rhombohedral Ca$_{2}$AuP (space group R3m, rhombohedral) by MS2 -> calculated direct band gap 0.674 eV
Sr4AsSe2I (space group P2/m) by PBEsol -> cell volume per atom 31.7 Å³ per atom
orthorhombic Hf$_{2}$SnGeO$_{8}$ (space group Cmmm, orthorhombic) by PBEsol -> formation energy per atom -2.67 eV per atom
tetragonal ZnSnBi$_{2}$ (space group I$\bar{4}$2d, tetragonal) by BEEF-vdW (remark: doubtful: it includes the strain energy of another functional's geometry) -> formation energy per atom 0.08 eV per atom
monoclinic Hg$_{2}$Zn$_{2}$SeS$_{3}$ (space group C2, monoclinic) by PBEsol -> m$_{e}$* 0.05 mₑ
orthorhombic ZrO$_{2}$ (space group Pnma, orthorhombic) by r2SCAN -> cell volume per atom 11.8 Å³ per atom [observed: ZrO2 (P21/c): volume = 11.70 Å³/atom (diffraction)]
AgAl3 (space group Cmcm) by HSE06 -> cell volume per atom 16.8 Å³ per atom
MgTe (space group F-43m), +2% uniaxial strain along [001], other dimensions held by PBEsol -> lowest q = 0 optical phonon frequency ν$_{opt}$ (minus sign if imaginary) 230.4 cm⁻¹, direction-averaged optical dielectric constant 5.583, directionally averaged long-wavelength refractive index 2.363, extraordinary minus ordinary refractive index 0.007
tetragonal LaCuAu$_{2}$ (space group I4/mmm, tetragonal) by vdW-DF-C09 (remark: without LO-TO splitting) -> highest Γ-point phonon frequency 163 cm⁻¹
tetragonal BaCa$_{3}$Zn$_{2}$ (space group P4mm, tetragonal) by PBEsol -> cell volume per atom 31.4 Å³ per atom
tetragonal Cs$_{2}$AgCl$_{7}$ (space group I4/mmm, tetragonal), uniaxial strain ∥ [001]: +2.4%, transverse dimensions constant by AM05 -> calculated band gap 0.96 eV
orthorhombic BaLuAgSe$_{3}$ (space group Cmcm, orthorhombic) by PET-OMAD-S (machine-learned potential) -> bulk modulus B 43 GPa
orthorhombic Ta$_{3}$MoSi$_{2}$ (space group Cmmm, orthorhombic) by PBEsol -> DOS near E$_{F}$ (about ±0.2 eV) 0.620 states/eV per atom, isotropic shear modulus μ (Hill approximation) 63.94 GPa, Hill-averaged Young's modulus 174.6 GPa, Poisson's ratio from the Hill-averaged bulk and shear moduli 0.366, polycrystalline longitudinal sound velocity 4.943 km s⁻¹, transverse sound velocity v$_{t}$ of the polycrystalline aggregate 2.276 km s⁻¹
Ir4P4Te3S (space group R3), -3% biaxial strain in the (0001) plane by BLYP -> cell volume per atom 18.5 Å³ per atom
tetragonal BaMg$_{2}$Cu$_{2}$ (space group I4/mmm, tetragonal), under uniaxial strain of -0.75% in the [001] direction by SG4 -> cell volume per atom 22.8 Å³ per atom
tetragonal Cd$_{3}$Sn$_{2}$SeTe$_{4}$ (space group I4mm, tetragonal) by r2SCAN -> formation energy per atom -0.38 eV per atom
MgZn4S5 (space group R3m), on the lattice of MgCd4S5 by r2SCAN -> lowest q = 0 optical phonon frequency ν$_{opt}$ (minus sign if imaginary) 45.54 cm⁻¹
monoclinic Cu$_{4}$Fe$_{2}$SiGeS$_{8}$ (space group Pm, monoclinic) by PBEsol -> θ$_{D}$ from the mean sound velocity 352.5 K
cubic LiTiPdGa (space group F$\bar{4}$3m, cubic) by PBEsol (remark: without LO-TO splitting) -> highest Γ-point phonon frequency 426 cm⁻¹
monoclinic CsRb$_{2}$Ir$_{3}$Te$_{6}$ (space group Cm, monoclinic) by r2SCAN -> formation energy per atom -0.62 eV per atom
tetragonal Sr$_{4}$SnTe$_{5}$ (space group I4/mmm, tetragonal), uniaxial strain ∥ [001]: +1.5%, transverse dimensions constant by PBEsol (remark: doubtful) -> direction-averaged optical dielectric constant 10.68, directionally averaged long-wavelength refractive index 3.268
monoclinic Ag$_{2}$CdSiSTe$_{3}$ (space group Cm, monoclinic) by PBEsol -> isotropic shear modulus μ (Hill approximation) 15.29 GPa, Hill-averaged Young's modulus 41.49 GPa, Poisson's ratio from the Hill-averaged bulk and shear moduli 0.356, polycrystalline longitudinal sound velocity 3.459 km s⁻¹, transverse sound velocity v$_{t}$ of the polycrystalline aggregate 1.633 km s⁻¹
WTaTiC3 (space group P-6) by PBEsol -> bulk modulus B 298 GPa
tetragonal Sc$_{2}$Te (space group I4/mmm, tetragonal), +3% biaxial strain parallel to (001) by r2SCAN+SOC -> DOS near E$_{F}$ (about ±0.2 eV) 1.035 states/eV per atom, total energy per atom referenced to zero strain 14.77 meV atom⁻¹, average in-plane stress (tensile positive) 3.286 GPa